With r2SCAN+rVV10, we obtain for B4N2PSb (space group R3m, rhombohedral) a volume of 10.7 Å³ per atom.

With DFT-HSE06, we obtain for ferroelectric orthorhombic hafnium oxide a volume of 10.9 Å³ per atom. Measurements on HfO2 (P21/c) find a volume of 11.53 Å³/atom (diffraction).

Calculations on Mn6ZnGe (space group P-6m2, hexagonal) with MACE-MPA-0 (machine-learned potential) yield a volume of 12.2 Å³ per atom.

With r2SCAN+D3(BJ), we obtain for CrIrTe (space group Cmcm, orthorhombic) (under 4 GPa) a volume of 18.7 Å³ per atom.

With DFT-HSE06, we obtain for Hf3Si5Ge (space group C2) a volume of 16.3 Å³ per atom.

With MEAM (force field), we obtain for B19 VPt (under 5 GPa) a volume of 13.8 Å³ per atom. In the lab, VPt (P4/mmm) at ambient pressure shows a volume of 14.08 Å³/atom (diffraction).

With PET-OMat-S (machine-learned potential), we obtain for TiCo2Zn3 (space group Cmmm, orthorhombic) a volume of 13.2 Å³ per atom.

Calculations on C4H6N6S3 (space group C2/c) with r2SCAN+D3(BJ) yield a volume of 11.7 Å³ per atom.

Calculations on NiZn2Cu5 (space group Pmmm, orthorhombic) with SG4 yield a volume of 11.7 Å³ per atom.

With PET-MAD-S 1.6 (machine-learned potential), we obtain for CsHgZn3As3 (space group Pmm2, orthorhombic) a volume of 24.7 Å³ per atom.

Calculations on LaSb2O4Cl (space group P4/mmm, tetragonal) with DFT-r2SCAN yield a volume of 16.6 Å³ per atom.

With MACE-MPA-0 (machine-learned potential), we obtain for Sc4FeCu3 (space group Pmmm, orthorhombic) a volume of 16.8 Å³ per atom.

With DFT-PBEsol, we obtain for MgTi2O4 (space group Cmcm, orthorhombic) ((001) biaxial strain, ε = +3%) a volume of 10.0 Å³ per atom.

Calculations on RbAlAsH (space group P63mc, hexagonal) with revTPSS yield a volume of 23.4 Å³ per atom.

Calculations on Y2Pt3Pd3 (space group Pmmm, orthorhombic) ((001) biaxial strain, ε = +3%) with DFT-r2SCAN yield a volume of 17.6 Å³ per atom.

With GFN1-xTB (tight binding), we obtain for Pb5Sn2Se2Te5 (space group R3m, rhombohedral) (under 2 GPa) a volume of 27.0 Å³ per atom.

Calculations on KBaGeO3F (space group P-6m2, hexagonal) with DFT-r2SCAN yield a volume of 21.3 Å³ per atom.

Calculations on CdInSbTe (space group R3m, rhombohedral) with DFT-HSE06 yield a volume of 35.1 Å³ per atom.

With PET-MAD-S 1.6 (machine-learned potential), we obtain for ordered SnSe0.25S0.75 (space group Pm, monoclinic) ((010) biaxial strain, ε = -1.2%) a volume of 25.4 Å³ per atom.

With rVV10, we obtain for C10H6S2 (space group P-1, triclinic) (under 0.5 GPa) a volume of 10.7 Å³ per atom. In the lab, C10H6S2 (P-1) at ambient pressure shows a volume of 11.80 Å³/atom (298 K, diffraction).

With WC, we obtain for MgRuCuZn (space group Pmmm, orthorhombic) ((001) biaxial strain, ε = +3.6%) a volume of 14.2 Å³ per atom.

With r2SCAN+D3(BJ)-ATM, we obtain for Al5GaN5As (space group P1, triclinic) ((001) biaxial strain, ε = -2.4%) a volume of 11.7 Å³ per atom.

With DFT-PBEsol, we obtain for TiNb3Ga4 (space group Pmm2) (+2% biaxial strain in the (001) plane) a volume of 16.5 Å³ per atom.

Calculations on La2Co2NiPt (space group Imm2, orthorhombic) with DFT-r2SCAN yield a volume of 20.4 Å³ per atom.